Formula; Symmetry; System; observed; Method; V/N [Å³/atom]
C2H8N6NiS2; P21/c; at 2 GPa; C2H8N6NiS2 (P21/c) at ambient pressure: volume = 10.35 Å³/atom (293 K, diffraction); r2SCAN+rVV10; 9
wurtzite AlP; P63mc; -2.25% biaxial strain in the (0001) plane; -; PBEsol; 20